Formula & Symmetry & System & Functional & Volume [A^3/atom] & experiment \\
\hline
HgTe (mercury telluride) & F-43m, No. 216 & -1.5% biaxial strain in the (001) plane & BEEF-vdW & 37.9 & unstrained HgTe (F-43m): volume = 33.85 Å³/atom (diffraction) \\